{"formula": "ScPb2TaO6", "sg": "Pmm2", "xc": "HSEsol", "calculated smallest direct gap [eV]": 3.725}
{"formula": "ZrSiO4", "sg": "Cmmm", "xc": "HSE06", "calculated smallest direct gap [eV]": 3.034}
{"formula": "InAlN2", "sg": "Pmn2_1", "xc": "HSE06@PBE", "calculated smallest direct gap [eV]": 2.171, "expt.": "Al0.5In0.5N (alloy, wurtzite, P63mc): optical gap = 2.56 eV (film, sputtered on sapphire, degenerate n-type 10^20-10^21 cm-3, Burstein-Moss shifted)"}
{"formula": "In2SeS", "case": "freestanding sheet", "xc": "PBEsol", "calculated smallest direct gap [eV]": 1.850}
{"formula": "Ba2YNbO6", "sg": "Fm-3m", "xc": "r²SCAN0", "calculated smallest direct gap [eV]": 5.497, "expt.": "band gap = 3.8 eV (powder, diffuse reflectance)"}
{"formula": "MgCdZn2S4", "sg": "P3m1", "case": "(0001) biaxial strain, ε = -2%", "xc": "HSE06", "calculated smallest direct gap [eV]": 2.624}
{"formula": "In3GaP4", "sg": "Amm2", "case": "-0.75% biaxial strain in the (001) plane", "xc": "PBE", "calculated smallest direct gap [eV]": 0.637, "expt.": "In0.75Ga0.25P (P63mc): band gap = 1.6 eV (nanostructure, 10 K, photoluminescence assigned to band-to-band emission)"}
{"formula": "Rb3K3Au2O2", "sg": "P-4m2", "case": "-1.2% uniaxial strain parallel to [110]", "xc": "revPBE+D3(BJ)", "calculated smallest direct gap [eV]": 0.253}
{"formula": "GaAlO3", "sg": "R-3", "case": "under 4.5 GPa", "xc": "PBEsol", "calculated smallest direct gap [eV]": 4.390, "expt.": "GaAlO3 (alloy, R-3c): band gap = 6.45 eV (film, XPS energy-loss onset)"}
{"formula": "SnCdGe2N4", "sg": "Cm", "case": "on the lattice of SnZnGe2N4", "xc": "LDA", "calculated smallest direct gap [eV]": 0.526}
{"formula": "Sr2HfZrO6", "sg": "P4/mmm", "case": "under 6 GPa", "xc": "PBEsol", "calculated smallest direct gap [eV]": 3.700}
{"formula": "gamma-TeO2", "sg": "P2_12_12_1", "case": "+1.6% uniaxial strain parallel to [100]", "xc": "PBE", "calculated smallest direct gap [eV]": 3.127, "expt.": "unstrained TeO2 (alpha-TeO2 (paratellurite), P41212): smallest direct gap = 3.79 eV (powder, diffuse reflectance spectroscopy)"}
{"formula": "Mg6Zn2Te7Se", "sg": "Imm2", "case": "(001) biaxial strain, ε = -0.75%", "xc": "HSE06@PBE", "calculated smallest direct gap [eV]": 1.113}
{"formula": "Ba2ZrSnO6", "sg": "P4/mmm", "case": "(001) biaxial strain, ε = +0.5%", "xc": "PBEsol", "calculated smallest direct gap [eV]": 2.511, "expt.": "unstrained BaZr0.5Sn0.5O3 (alloy, Pm-3m): band gap = 4.2 eV (UV-vis diffuse reflectance at room temperature)"}
{"formula": "Ca2MgZnN2I2", "sg": "Cmm2", "xc": "PBEsol", "calculated smallest direct gap [eV]": 0.633}
{"formula": "SrPbSn2O6", "sg": "P4/mmm", "xc": "HSE06", "calculated smallest direct gap [eV]": 4.056}